Simulation summary

HSE06@PBE gives LaCO (C2/m) a calculated min. direct gap of 4.684 eV.
GGA-PBEsol gives the (010) surface of Sc2Ga3AlN6 (Cmmm) (12.8 Å film) a calculated min. direct gap of 0.405 eV.
N12-SX predicts that the (11-20) surface plane of SrLaAsS (R3m) (4.3 Å film) has a calculated min. direct gap of 2.353 eV.
HSE06 predicts that Cs2PdBi2 (Cmcm) has a calculated min. direct gap of 1.279 eV.
GGA-PBEsol gives CsInBr3 (Fm-3m) a calculated min. direct gap of 1.130 eV.
r²SCAN+rVV10 gives a sheet of RuSe2 (C2/m) (3 layers) a calculated min. direct gap of 0.704 eV.
r²SCAN predicts that LiBaP (P63/mmc) has a calculated min. direct gap of 1.388 eV.
MVS predicts that the (100) surface of InAl4As3Sb2 (C2) (9.4 Å film) has a calculated min. direct gap of 1.105 eV.
sX-LDA predicts that the (11-20) surface plane of NaCd4P3 (R-3m) (10.8 Å film) has a calculated min. direct gap of 0.383 eV.
LDA gives the (110) surface plane of half-Heusler LiMgN (8.8 Å film) a calculated min. direct gap of 1.470 eV. As measured, bulk LiMgN (alloy, Fm-3m) has a band gap of 3.3 eV.
HSEsol predicts that the (10-10) surface plane of MgZn2F6 (P-31m) (13.3 Å film) has a calculated min. direct gap of 6.782 eV.
HSE06 gives the (010) surface plane of ordered InP0.5As0.5 (Pmc21) (21.9 Å film) a calculated min. direct gap of 1.176 eV.
HISS predicts that a sheet of Nb3TeCl7 (P-3m1) (2 layers) has a calculated min. direct gap of 2.014 eV and a m_h* (harmonic average over directions) of 3.096 m0.
r²SCAN predicts that the (100) surface plane of ordered Ga0.2Al0.8P0.4As0.6 (Imm2) (5.9 Å film) has a calculated min. direct gap of 0.790 eV.
GGA-PBEsol predicts that the (110) surface plane of AgAt (F-43m) (11.7 Å film) (remark: doubtful: the cells may differ in a second way, such as a distortion that only some of them made, so their differences needn't come from the stated change) has a calculated min. direct gap of 0.772 eV.
HSE06+D3(BJ) predicts that a sheet of At2Br (C2) (2 layers) has a calculated min. direct gap of 1.666 eV and a m_h* (harmonic average over directions) of 0.991 m0.